{"formula": "CuK4TlO2S", "sg": "P4/mmm, #123", "xc": "HSE06", "min. optical phonon freq. at Γ (imag. as negative) [cm^-1]": -51.20}
{"formula": "Ni3Nb", "sg": "Pm-3m, #221", "xc": "PBEsol", "remark": "without LO-TO splitting", "ω_max(Γ) [cm^-1]": 246}
{"formula": "Ir2RuVO8", "sg": "Immm, #71", "xc": "PBEsol+SOC", "net magnetic moment μ [μB per atom]": 0.1}
{"formula": "Pt3Ti", "sg": "I4/mmm, #139", "xc": "rMS-RPBEl", "volume per atom [Å3/atom]": 15, "expt.": "Pt3Ti (P-3m1): volume = 14.61 Å³/atom (diffraction)"}
{"formula": "SnGe3S4", "sg": "Pm, #6", "xc": "GW (G0W0 from PBEsol)", "calculated direct band gap [eV]": 1.670, "expt.": "Ge0.75Sn0.25S (Pnma): smallest direct gap = 1.43 eV (nanostructure, diffuse reflectance)"}
{"formula": "GaInSTe", "sg": "Pm, #6", "case": "+2% biaxial strain in (001), no Poisson relaxation", "xc": "PBEsol", "remark": "without LO-TO splitting", "ω_max(Γ) [cm^-1]": 314}
{"formula": "SrCaAuGa", "sg": "R3m", "xc": "SevenNet-l3i5 (machine-learned potential)", "K_0 [GPa]": 28}
{"formula": "ZrSrBaS4", "sg": "P21/m, #11", "xc": "r2SCAN", "min. optical phonon freq. at Γ (imag. as negative) [cm^-1]": -61.30, "mean clamped-ion dielectric constant": 4.509, "directionally averaged long-wavelength refractive index": 2.123}
{"formula": "SiH3I", "sg": "Pmn21", "xc": "LDA", "calculated direct band gap [eV]": 2.484}
{"formula": "Y2MgB6", "sg": "P6/mmm, #191", "xc": "HSE06", "calculated E_g [eV]": 0.0}
{"formula": "Ta6O", "sg": "C2/m, #12", "case": "-1.2% biaxial strain parallel to (001)", "xc": "SevenNet-0 (machine-learned potential)", "strain-induced change in total energy [meV per atom]": 2.206, "average of the two in-plane principal stresses (tension taken as positive) [GPa]": -1.838}
{"formula": "ZnLi3", "sg": "Pm-3m", "case": "on the lattice of ZnAg3", "xc": "r2SCAN", "remark": "without LO-TO splitting", "ω_max(Γ) [cm^-1]": 412}
{"formula": "CdZn2S3", "sg": "Cc", "xc": "r2SCAN", "static k value": 9}
{"formula": "LiTiPdGa", "sg": "F-43m", "xc": "AM05", "calculated E_g [eV]": 0.9}
{"formula": "MgSeO4", "sg": "Cmcm", "xc": "HSE06", "calculated E_g [eV]": 5.3}
{"formula": "BaSrO4", "sg": "Cmmm", "case": "+1% biaxial strain in the (100) plane, other dimensions held", "xc": "PBEsol", "calculated direct band gap [eV]": 2.433}